{"compound": "Mg5Zn2O7", "space_group": "I4/mmm", "method": "rigid-ion Morse (force field)", "incompressibility [GPa]": 174}
{"compound": "ZnMoO4", "space_group": "P2/c", "system": "-4.5% biaxial strain in the (100) plane, other dimensions held", "method": "PBEsol", "remark": "without LO-TO splitting", "top zone-centre optical mode [cm⁻¹]": 911, "lab value": "unstrained ZnMoO4 (P2/c): highest zone-centre phonon = 878 cm⁻¹ (powder, FT-Raman)"}
{"compound": "Cd2Hg3Zn3Te8", "space_group": "P3m1", "method": "r2SCAN", "remark": "without LO-TO splitting", "top zone-centre optical mode [cm⁻¹]": 187}
{"compound": "iron palladium (FePd)", "space_group": "I4_1/amd", "system": "+1% biaxial strain in (001), no Poisson relaxation", "method": "HSE06", "remark": "without LO-TO splitting", "top zone-centre optical mode [cm⁻¹]": 237}
{"compound": "Hf2ZrCN2", "space_group": "P3m1", "system": "uniaxial [11-20] strain of +3%, laterally clamped", "method": "HSE06", "calculated VBM–CBM gap [eV]": 0.0}
{"compound": "Sr4ZnAu", "space_group": "P4/mmm", "method": "AM05", "remark": "doubtful: it includes the strain energy of another functional's geometry", "ΔHf [eV atom⁻¹]": -0.2}
{"compound": "MgTa2Sn", "space_group": "P4/mmm", "system": "keeping the MgZr2Sn lattice", "method": "HSE06", "N(E) within ~0.2 eV of EF [states/eV per atom]": 0.429, "average vF [10⁵ m/s]": 4.820}
{"compound": "CdAl2SiN4", "space_group": "I-42m", "system": "at a pressure of 10 GPa", "method": "r2SCAN", "remark": "without LO-TO splitting", "top zone-centre optical mode [cm⁻¹]": 890}